Computed values

| crystal | space group | case | functional | calculated band gap [eV] | experiment |
|---|---|---|---|---|---|
| RuPt₂Ni₂Al₅(110) surface | P4mm | 8.5 Å slab | HSE06 | 0.00 | - |
| Ca₂Ni | Pnma | - | HSE12s | 0.00 | - |
| ordered Ga₀.₇₅Al₀.₂₅P₀.₅As₀.₅ | Fmm2 | - | r2SCANh | 2.04 | - |
| NaCuS | Cmcm | - | HSE06 | 1.49 | - |
| TiVMoCo | P4mm | - | HSE06 | 0.00 | - |
| Nb2V3Al | P63/mmc | (10-10) surface, 8.4 Å film | HSE06 | 0.00 | - |
| Pb3ZnSTe2Se | Pm | - | HSE06 | 1.22 | - |
| Ir (iridium) | R-3m | - | HISS | 0.00 | Ir (phase not stated): band gap = 0 eV (metallic, no gap) |
| Ti₃Nb₂Al₂(10-11) surface | R-3m | 7.6 Å slab | HSE06 | 0.00 | - |
| V₄N₂PAs(11-20) surface | P-6m2 | 7.5 Å slab | r2SCAN | 0.00 | - |
| ordered Sn₀.₂₅Si₀.₂₅Ge₀.₅(010) surface | Pmc2₁ | d_slab = 21.3 Å, hydrogen termination | HISS | 0.96 | - |
| BaPdO₃(10-10) surface | P6₃mc | 19.6 Å slab | HSE06 | 3.27 | - |
| LaGa₆ | P4/nbm | - | PBEsol | 0.00 | - |
| Fe₇Ni₂(0001) surface | P-3m1 | 7.3 Å slab | PBEsol | 0.00 | - |
| Bi₂CuO₄ (bismuth cuprate) | I4/mmm | (100) surface plane, 3.9 Å slab | HISS | 0.00 | bulk Bi2CuO4 (phase not stated): band gap = 1.5 eV (photocathode material) |
| As | P21/c | - | PBEsol | 0.00 | As (Cmce): band gap = 0.29 eV (quoted from a scanning tunnelling study) |
| Mn₂AgAl₃ | P4/mmm | - | HSE06 | 0.00 | - |
| PdNi₂Al₃ | P4/mmm | - | v2-sregTM | 0.00 | - |
| K₄AgAu₃C₈ | Fmmm | - | HSE06 | 3.21 | - |
| Rb2PdBr4Cl2 | I4/mmm | (101) surface, 5.9 Å film | HSE06 | 2.05 | - |
| chalcostibite CuSbS2 | Pnma | - | r2SCANh | 1.63 | optical gap = 1.4 eV (taken as an indirect edge, at an unstated temperature, by diffuse reflectance, on a powder) |
| CsVSSe2 | P-1 | (100) surface, 10.9 Å film | HSE12 | 1.20 | - |
| Cs2AgPbBr6 | I4/m | - | HSE06 | 0.00 | - |
| VMnNiGa | F-43m | - | PBEsol | 0.00 | - |